Simulation summary

compound & symmetry & system & theory & remark & heat of formation [eV per atom] & expt. \\
\hline
In₂Te₃ & - & freestanding sheet & PET-OMAD-S (machine-learned potential) & - & -0.22 & - \\
Fe₂CoPt₂Ni₃ & #25 & - & r2SCAN meta-GGA & doubtful: it includes the strain energy of another functional's geometry & -0.21 & - \\
SrPbSn2O6 & P4/mmm & - & MACE-MPA-0 (machine-learned potential) & - & -1.92 & - \\
WSTe & #187 & - & vdW-DF-C09 & doubtful: it includes the strain energy of another functional's geometry & -0.50 & - \\
TaSbSe₅ & #107 & - & optB86b-vdW & doubtful: it includes the strain energy of another functional's geometry & 0.17 & - \\
LuPb2AsO6 & P4/mmm & - & DFT (PBEsol) & - & -1.64 & - \\
TiSiP2I2 & Pm & - & DFT-LDA & doubtful: it includes the strain energy of another functional's geometry & -0.45 & - \\
MgTiO3 & P4mm & - & r2SCAN+D3(BJ)-ATM & - & -3.01 & MgTiO3 (R-3): formation enthalpy -1570 kJ/mol (298 K, Kubaschewski's thermochemical tables) \\
NbNiSi₄ & #166 & - & DFT (PBEsol) & - & -0.34 & - \\
Ba₃Zr₃In₂C₂ & #115 & - & r2SCAN meta-GGA & - & 0.00 & - \\
CaIr₂As₂ & #139 & - & r2SCAN meta-GGA & - & -0.64 & - \\
Al3BN2As2 & Pmm2 & - & DFT-LDA & doubtful: it includes the strain energy of another functional's geometry & -0.48 & - \\
TiNbAlC & #187 & - & LAK & doubtful: it includes the strain energy of another functional's geometry & -0.67 & - \\
LiW₃S₆ & #164 & - & DFT-LDA & doubtful: it includes the strain energy of another functional's geometry & -0.87 & - \\
SnSi₉ & #82 & - & DFT (PBE) & - & 0.04 & - \\
RuFe₅Pt₂ & #65 & - & MACE-MPA-0 (machine-learned potential) & - & -0.04 & - \\
HfTi₃O₈ & #10 & - & DFT (PBEsol) & - & -3.24 & - \\
RbKAl2H8 & Cmmm & - & SevenNet-0 (machine-learned potential) & doubtful & -0.20 & - \\
ZrTi₂NbSi₈ & #6 & - & DFT (PBE) & - & -0.54 & - \\
Ga₅PAs₃Sb & #160 & - & DFT (PBEsol) & - & -0.26 & - \\
PtReSe₄ & #156 & - & PET-OMat-S (machine-learned potential) & doubtful: it includes the strain energy of another functional's geometry & -0.15 & - \\
NbMoRu6 & P4/mmm & - & rev-vdW-DF2 & - & -0.06 & - \\
BaCaCr₂O₆ & #123 & - & DFT (PBEsol) & not the ground state & -2.45 & - \\
HfAlB₄ & #47 & - & DFT-LDA & - & -0.50 & - \\